Calculated properties

Q: What does DFT (LDA) give for Ta2Nb5WC2N6 [I4mm]?
A: The mean atomic volume is 10.4 A^3/atom.

Q: What does DFT-r2SCAN give for chalcopyrite CdSiAs2 [I-42d]?
A: The mean atomic volume is 24.0 A^3/atom.

Q: What does DFT-PBE give for YAlN2 [R3m]?
A: The mean atomic volume is 14.4 A^3/atom.

Task: estimate the MACE-MPA-0 (machine-learned potential) result for ordered YInSc2Al0.5Ga1.5N6 [C2].
Answer: mean atomic volume 11.7 A^3/atom

Q: What does DFT-PBEsol give for Ti4PdPt3Sn3Si [R3m]?
A: The mean atomic volume is 18.6 A^3/atom.

Task: estimate the PET-MAD-S 1.6 (machine-learned potential) result for SiO2 [C2221].
Answer: mean atomic volume 14.8 A^3/atom
Experiment gives it a volume of 15.08 Å³/atom (diffraction).

Q: What does DFT (LDA) give for K2NiAs2 [Cmcm]?
A: The mean atomic volume is 24.2 A^3/atom.
When it is measured, the volume is 26.32 Å³/atom (diffraction).

Q: What does DFT-r2SCAN give for PtCu5 [C2/m]?
A: The mean atomic volume is 12.2 A^3/atom.

Q: What does MACE-MPA-0 (machine-learned potential) give for CsInO2 [P63/mmc]?
A: The mean atomic volume is 17.6 A^3/atom.

Q: What does WC give for TaWCN [Cm]?
A: The mean atomic volume is 10.6 A^3/atom.

Task: estimate the MACE-MPA-0 (machine-learned potential) result for WC-type tantalum carbide [P-6m2].
Answer: mean atomic volume 11.6 A^3/atom
As measured, TaC (Fm-3m) has a volume of 11.04 Å³/atom (diffraction).

Q: What does PET-OMAD-S (machine-learned potential) give for BAl4As3Sb2 [Cm]?
A: The mean atomic volume is 23.4 A^3/atom.